When In2GaAlN4 (Cm, No. 8) (uniaxial [100] strain of +1.5%) is calculated with HSE06@PBE, the calculated band gap is 1.51 eV. When HfZrTi2Si4 (Pmmm, No. 47) is calculated with PET-OMat-S (machine-learned potential), the formation energy is -0.49 eV per atom. When AuCuSn2 (P-3m1, No. 164) is calculated with PET-OMAD-S (machine-learned potential) (remark: without LO-TO splitting), the highest zone-center phonon is 209 cm⁻¹. When GeTiO3 (Pm-3m, No. 221) is calculated with DFT (PBEsol), the shear modulus (Hill average) is 88.92 GPa, the Young's modulus (Hill average) is 231.8 GPa, the elastic constant C11 is 343.6 GPa, the elastic constant C12 is 123.3 GPa and the elastic constant C44 is 77.05 GPa. When RuCoNi (I4mm, No. 107) is calculated with DFT (PBEsol), the formation energy is 0.14 eV per atom. We ran DFT (r2SCAN) on Cu3Au-type PtCu3 and found that its formation energy is -0.16 eV per atom. When PtCu3 (Pm-3m) is measured, the formation enthalpy is -43.19 kJ/mol (powder, direct synthesis calorimetry). When VReSTe3 (P3m1, No. 156) (at a pressure of 4 GPa) is calculated with MS2, the density of states within about 0.2 eV of the Fermi level is 0.768 states/eV per atom. We ran MACE-MPA-0+D3(BJ) (machine-learned potential) on AlTaO4 (P-4m2, No. 115) and found that its volume is 10.0 Å³ per atom. In experiments on AlTaO4 (C2/m), the volume is 11.73 Å³/atom (diffraction). When a two-dimensional (2D) nanosheet of WS2 (+1% in-plane biaxial strain) is calculated with HSE06@PBE, the ionization energy is 5.90 eV. We ran DFT (r2SCAN) on Ag2LiScCl6 (Fm-3m, No. 225) and found that its formation energy is -1.42 eV per atom. When TiReS4 (P-6m2, No. 187) (at a pressure of 2 GPa) is calculated with DFT (LDA), the magnetic moment is 0.00 μB per atom. When Nb2TiVO8 (Cm, No. 8) (-1.6% (001) biaxial strain) is calculated with DFT (PBE), the density of states within about 0.4 eV of the Fermi level is 0.364 states/eV per atom, the spin polarisation near the Fermi level is 66.67 % and the largest spin moment on one atom is 1.614 μB. We ran DFT (PBEsol) on Ag5CuSn2 (Pmm2, No. 25) (uniaxial [100] strain of +1.5%) and found that its volume is 17.6 Å³ per atom. When γ-TeO2 (+1.5% biaxial strain in (001), no Poisson relaxation) is calculated with PBE+D3(BJ), the calculated band gap is 2.87 eV. Measurements on TeO2 (P41212) find an optical gap of 3.69 eV (from a Tauc plot for an indirect gap, at room temperature, by diffuse reflectance, on a powder). When GeC (P6_3mc, No. 186) (constrained to the SiC lattice) is calculated with GW (G0W0@PBE), the calculated band gap is 3.10 eV. We ran DFT (PBE) on NbVN2 (Pmm2, No. 25) (uniaxial [100] strain of -0.5%) and found that its density of states within about 0.4 eV of the Fermi level is 0.184 states/eV per atom.